Simulation summary

crystal, space group, system, method, remark, result, experiment
HfPdNiGa, F-43m, -, MACE-MPA-0 (machine-learned potential), -, stiffness matrix element C11 148.1 GPa; stiffness matrix element C12 153.3 GPa; stiffness matrix element C44 28.32 GPa, -
OsCuO3, R-3, -, PET-OMat-S (machine-learned potential), doubtful: it relaxed to a cell whose proportions differ from the given one's by over 8%, V/N 11 Å^3/atom, -
ilmenite-type lithium niobate, "R-3, rhombohedral", -, HSE06, -, V/N 11 Å^3/atom, volume = 11.26 Å³/atom (diffraction)
NaCl-type gallium telluride, -, at 6 GPa, LDA, -, V/N 22 Å^3/atom, GaTe (C2/m) at ambient pressure: volume = 29.94 Å³/atom (diffraction)
Ta, Fd-3m, -, r2SCAN, -, electronic DOS in a window of about ±0.2 eV centered on the Fermi energy 1.050 states/eV per atom, -
Zr4HfAlN6, C2/m, +0.5% biaxial strain in the (001) plane, HISS, -, electronic DOS in a window of about ±0.4 eV centered on the Fermi energy 0.194 states/eV per atom, -
C2H6Mg, "P21/c, monoclinic", -, HSE06+D3(BJ), -, V/N 8 Å^3/atom, -
MoCu, "R-3m, rhombohedral", -, r2SCAN, -, formation energy 0.4 eV/atom, -
CrNi, P4/mmm, -, LDA, -, magnetic moment per atom 0.0 μB per atom, -
NbNi2Pt3Al2, P3m1, -, r2SCAN, -, theoretical density 12.24 g/cc; nearest-neighbor distance averaged over all atoms 2.474 Å; lattice parameter a 4.105 Å; cell length c 7.894 Å; average first-shell bond length around the Pt site 2.688 Å, -
CdBi2S4, R-3m, -1.5% uniaxial strain along [1-100], TASK, -, calculated energy band gap 2.0 eV, -
C3H5N9, "P-1, triclinic", -, HSE06+D3, -, calculated energy band gap 4.6 eV, -
ordered Mn8Sn0.5Ge0.5, "C2/m, monoclinic", +3.6% uniaxial strain along [010], HSE06, -, total energy per atom referenced to zero strain 7.646 meV/atom; tension-positive uniaxial stress 5.740 GPa, -
Sc2BiSbSe6, "Cm, monoclinic", -, PET-OMat-S+D3(BJ) (machine-learned potential), -, formation energy -1.0 eV/atom, -
Cs3SbO4, "Imm2, orthorhombic", -, HLE16, doubtful, mh* (harmonic average over directions) 7.199 mₑ, -
CoRh2Se4, "C2/m, monoclinic", +1.8% shear strain between [001] and [010], PBEsol, -, magnetic moment per atom 0.1 μB per atom, -